1. Ba<sub>2</sub>TiSnO<sub>6</sub> (space group P4/mmm, no. 123): SCAN formation energy per atom -3.00 eV per atom
2. Ga<sub>3</sub>PAs<sub>2</sub> (space group P3m1, no. 156): PET-OMAD-S (machine-learned potential) volume per atom 21.8 Å^3/atom
3. InBN<sub>2</sub> (space group Cm, no. 8): rev-vdW-DF2 calculated band-gap energy 0.00 eV
4. ordered Ge<sub>0.875</sub>Si<sub>0.125</sub> (space group P3m1, no. 156): PBE0 calculated band-gap energy 1.32 eV
5. ordered In<sub>0.5</sub>Ga<sub>0.5</sub>P (space group Cm, no. 8), -0.75% uniaxial strain along [100]: PBE0@PBE calculated direct gap E<sub>g</sub>,dir 2.147 eV [observed: unstrained In0.5Ga0.5P (alloy, F-43m): band gap 1.9 eV (298 K, direct, random alloy (disordered Ga/In))]
6. ferroelectric LiNbO3 (space group R3c), +0.75% biaxial strain in the (0001) plane: PBE (remark: doubtful) CBM effective mass 1.13 m_e
7. Cr<sub>5</sub>FeSe<sub>3</sub>Te<sub>3</sub> (space group P3m1, no. 156), -1.5% biaxial strain in the (0001) plane: PBEsol magnetic moment 1.46 μB/atom
8. wurtzite boron nitride, at 2 GPa: PBE volume per atom 5.9 Å^3/atom [observed: BN (F-43m) at ambient pressure: volume 5.91 Å³/atom (diffraction)]
9. cadmium metastannate (space group Cm, no. 8): r2SCAN unit-cell edge length a 14.12 angstrom, cell length b 3.205 angstrom, c-axis length 5.552 angstrom, D<sub>calc</sub> 7.380 g/cm3, mean nearest-neighbour (NN) spacing 2.089 angstrom, β (conventional cell) 91.36 ° [observed: CdSnO3 (perovskite type, Pnma): density 7.615 g/cm³ (X-ray cell volume)]
10. La<sub>2</sub>VFeO<sub>6</sub> (space group P2<sub>1</sub>/c, no. 14): r2SCAN magnetic moment 0.30 μB/atom
11. KYS<sub>2</sub> (space group R-3m, no. 166), on the lattice of KBiS2: PBE mean nearest-neighbour (NN) spacing 2.933 angstrom, mean distance between the yttrium site and the 6 closest atoms 2.810 angstrom
12. GeSi2N4 (space group Pm), -2% biaxial strain in the (001) plane: PET-OMat-S (machine-learned potential) volume per atom 11.0 Å^3/atom
13. ZnSnO2 (space group Pm): PBEsol (remark: without LO-TO splitting) maximum zone-center phonon frequency (no LO-TO splitting) 493 cm⁻¹
14. cubic RbCdF3 (space group Pm-3m): r2SCAN volume per atom 17.2 Å^3/atom
15. ZnHgSeTe (space group P3m1, no. 156): PBE formation energy per atom -0.32 eV per atom
16. SnBi<sub>2</sub>Te<sub>4</sub> (space group I-4m2, no. 119), at 4 GPa: PBE volume per atom 32.8 Å^3/atom
17. HfPb<sub>4</sub>Ge<sub>5</sub> (space group I-4, no. 82): PET-OMat-S (machine-learned potential) G<sub>VRH</sub> 11.25 GPa, Hill-averaged Young's modulus 30.85 GPa, second-order elastic constant C<sub>11</sub> 51.65 GPa, second-order elastic constant C<sub>12</sub> 33.27 GPa, second-order elastic constant C<sub>13</sub> 34.52 GPa, second-order elastic constant C<sub>33</sub> 49.67 GPa
18. tungsten trioxide (space group Pm-3m, no. 221): r2SCAN (remark: doubtful) softest optical mode frequency at q = 0 (negative if unstable) -313.4 cm⁻¹
19. tin disulfide, freestanding sheet: HSEsol E<sub>vac</sub> − E<sub>CBM</sub> 5.14 eV
20. Cd<sub>2</sub>BeSeTe<sub>2</sub> (space group P3m1, no. 156): revPBE+D3(BJ) formation energy per atom -0.20 eV per atom
21. Ba2PCl (space group R-3m), +4.5% uniaxial strain along [1-100]: LDA (remark: without LO-TO splitting) maximum zone-center phonon frequency (no LO-TO splitting) 214 cm⁻¹
22. ordered Mg<sub>0.5</sub>Zn<sub>0.5</sub>O (space group Pmn2<sub>1</sub>, no. 31), +2% biaxial strain in the (001) plane: PBE m<sub>h</sub>* (harmonic average over directions) 0.878 m_e, E<sub>strain</sub> 5.035 meV atom⁻¹, average in-plane stress (tensile positive) 2.961 GPa
23. ordered Ga<sub>0.5</sub>Al<sub>0.5</sub>Sb (space group P3m1, no. 156): LDA bulk elastic modulus 56 GPa
24. Zn4HfGeSi2N8 (space group P1): PBE (remark: doubtful) m<sub>h</sub>* (harmonic average over directions) 1.808 m_e
25. 1T-tin diselenide, -0.75% uniaxial strain along [1-100]: HSE06@PBE calculated direct gap E<sub>g</sub>,dir 1.544 eV [observed: unstrained SnSe2 (CdI2 type (C6), P-3m1): smallest direct gap 1.62 eV (direct transition, optical absorption)]
26. Ga<sub>3</sub>AlAs<sub>2</sub>P<sub>2</sub> (space group Cm, no. 8): HSE06 calculated band-gap energy 2.06 eV
27. fluorite-type lanthanum dihydride (space group Fm-3m, no. 225): PBEsol volume per atom 14.6 Å^3/atom [observed: volume 15.00 Å³/atom (diffraction)]
28. MoSeTe, sheet: PBE average in-plane Young's modulus of the sheet 87.17 N/m
29. Cd4S3Se (space group R3m), +1% biaxial strain in the (0001) plane: PBE CBM effective mass 0.09 m_e
30. RbKPtI<sub>6</sub> (space group F-43m, no. 216), +1.5% uniaxial strain along [111]: rSCAN calculated direct gap E<sub>g</sub>,dir 0.466 eV
31. ZB indium arsenide, -2% biaxial strain in the (001) plane: revPBE+D3(BJ) (remark: doubtful: the smearing may have much effect on the result) softest optical mode frequency at q = 0 (negative if unstable) 220.6 cm⁻¹
32. Re<sub>3</sub>N<sub>2</sub>S<sub>3</sub> (space group P-62m, no. 189): PBE (remark: doubtful: it includes the strain energy of another functional's geometry) formation energy per atom 0.75 eV per atom